## LiGaSSe [P3m1], -2% biaxial strain in the (0001) plane
PBE+D3(BJ) results
lattice strain Δd/d_0 of the (0001) planes: 0.889 %

## orthorhombic W3MoS8 [Imm2]
DFT (LDA) results
calculated bandgap: 0.77 eV
experiment: Mo0.25W0.75S2 (alloy, P63/mmc): optical gap 1.9 eV (1 layer, reflectance contrast at room temperature)